LiMgSc<sub>8</sub>Au<sub>2</sub>Zn<sub>4</sub> [P2/m, No. 10] by r2SCAN meta-GGA => calculated energy gap 0.00 eV
Ca2SnO4 [Pbam], +3% biaxial strain in the (100) plane, other dimensions held by DFT (PBEsol) (remark: doubtful: two programs disagree under PBEsol) => E(ε) − E(0) 20.09 meV per atom
C12H8N2Te4 [P-1], at 0.5 GPa by rVV10 (remark: doubtful: the cell isn't fully relaxed) => calculated energy gap 0.00 eV
Ba<sub>2</sub>MnS<sub>3</sub> [Pnma, No. 62], same cell size and shape as Ba<sub>2</sub>ZnS<sub>3</sub> by r2SCAN meta-GGA => magnetic moment 0.83 μB/atom
A15 V<sub>3</sub>Ge [Pm-3n, No. 223], applied [110]–[001] shear of +1.8% by r2SCAN+D3(BJ)-ATM => N(E) within ~0.2 eV of E<sub>F</sub> 1.398 states/eV per atom, E(ε) − E(0) 0.492 meV per atom, τ 0.841 GPa
WAl<sub>5</sub> [R32, No. 155], -1% isotropic strain within the (10-10) plane by DFT (PBEsol) => N(E) within ~0.2 eV of E<sub>F</sub> 0.256 states/eV per atom, E(ε) − E(0) 2.913 meV per atom, average in-plane normal stress (+ tensile, − compressive) -3.021 GPa
CaReF<sub>6</sub> [R-3, No. 148], uniaxial strain ∥ [0001]: -1.6% by B1WC (remark: doubtful: the cell may not be fully relaxed) => calculated energy gap 3.53 eV
InTe<sub>2</sub> [C2/m, No. 12] by RPA@r2SCAN (remark: doubtful: it includes the strain energy of another functional's geometry) => heat of formation -0.21 eV/atom
PtSe<sub>2</sub> [Pnnm, No. 58] by r2SCAN+SOC => N(E) within ~0.2 eV of E<sub>F</sub> 0.461 states/eV per atom
YMn₂C₂ [I4/mmm], spin-unpolarized by DFT (PBEsol) => V/N 11.3 A^3/atom
InSnTe [R-3m, No. 166] by optB88-vdW => heat of formation -0.19 eV/atom
Ru2Nb2C3 [C2/m] by MACE-MPA-0 (machine-learned potential) => lowest zone-center optical phonon frequency (negative if imaginary) 122.1 cm^-1
RuGe2 [Cmce] by HSE06 hybrid DFT => V/N 15.9 A^3/atom
Sc2MnZn [Cmmm], spins parallel by DFT-LDA => calculated energy gap 0.00 eV
Ni<sub>4</sub>In<sub>3</sub>Sn<sub>3</sub> [P2/c, No. 13] by HISS => calculated energy gap 0.00 eV
alpha-B2O3 [P3121], +1.5% uniaxial strain along [0001] by MACE-MPA-0 (machine-learned potential) => V/N 10.3 A^3/atom [observed: unstrained B2O3 (P3121): volume = 9.05 Å³/atom (diffraction)]